Simulation summary

Hf₂RhPt₃ (P4mm)
functional: HSE06
density of states within about 0.2 eV of the Fermi energy: 0.505 states/eV per atom

MgYScNi₂ (I-4m2), in the MgYScPt₂ lattice
functional: mBEEF
density of states within about 0.2 eV of the Fermi energy: 0.852 states/eV per atom

rock-salt hafnium(III) nitride, +1.6% uniaxial strain parallel to [111]
functional: vdW-DF3-opt1
density of states within about 0.2 eV of the Fermi energy: 0.304 states/eV per atom
Fermi-surface average of vF: 10.75 10⁵ m/s
elastic strain energy: 2.415 meV per atom
uniaxial stress σ (positive in tension): 4.736 GPa

VPdGeSi (Pmn21), on the lattice of HfPdGeSi
functional: r2SCAN
density of states within about 0.2 eV of the Fermi energy: 0.761 states/eV per atom
spin polarisation near the Fermi level: 7.81 %
maximum site-projected spin moment: 1.916 Bohr magnetons

TiNbMoPt (F-43m), in the TiNbMoCo lattice
functional: HSE06
density of states within about 0.2 eV of the Fermi energy: 0.682 states/eV per atom
Fermi-surface average of vF: 4.144 10⁵ m/s

Ca₃MgO (Pm-3m), in the Ba₃MgO lattice
functional: PBEsol
density of states within about 0.2 eV of the Fermi energy: 0.594 states/eV per atom

MgPd₂As (Fm-3m), in the MgPd₂Sb lattice
functional: PBEsol
density of states within about 0.2 eV of the Fermi energy: 0.385 states/eV per atom
Fermi-surface average of vF: 5.487 10⁵ m/s

HfWTi₂C₄ (R3m)
functional: PBEsol
density of states within about 0.2 eV of the Fermi energy: 0.259 states/eV per atom
Hill-averaged shear modulus GH: 209.1 GPa
polycrystalline Young's modulus (Hill): 505.9 GPa
c11: 566.6 GPa
c12: 135.4 GPa
c13: 169.6 GPa

PtCu₃ (C2/m), in the PtAu₃ lattice
functional: LDA
density of states within about 0.2 eV of the Fermi energy: 0.446 states/eV per atom
Fermi-surface average of vF: 5.884 10⁵ m/s

In4Sn (C2/m), -0.75% biaxial strain in the (001) plane
functional: PBEsol
density of states within about 0.2 eV of the Fermi energy: 0.432 states/eV per atom
elastic strain energy: 0.921 meV per atom
mean in-plane stress (negative in compression): -0.803 GPa

TaBSe (R-3m)
functional: LDA (VWN)
density of states within about 0.2 eV of the Fermi energy: 0.198 states/eV per atom

Y₂ScIn₂ (Immm)
functional: LAK
density of states within about 0.2 eV of the Fermi energy: 0.960 states/eV per atom

Ag₂GeTe₃ (Imm2)
functional: r2SCAN
density of states within about 0.2 eV of the Fermi energy: 0.186 states/eV per atom

fcc copper
functional: r2SCAN+D3(BJ)-ATM
density of states within about 0.2 eV of the Fermi energy: 0.283 states/eV per atom
Fermi-surface average of vF: 11.45 10⁵ m/s
isotropically averaged Drude plasma energy: 9.317 eV
ρ0λ averaged over transport directions: 6.524 10⁻¹⁶ Ω m²
measured: plasma energy 8.8 eV (Drude fit to optical data)

YScZnAg (P4mm)
functional: HISS+SOC
density of states within about 0.2 eV of the Fermi energy: 0.495 states/eV per atom
Fermi-surface average of vF: 4.769 10⁵ m/s

Lu₃As₂S (P-3m1)
functional: revTPSS
remark: doubtful: the cell may not be fully relaxed
density of states within about 0.2 eV of the Fermi energy: 0.214 states/eV per atom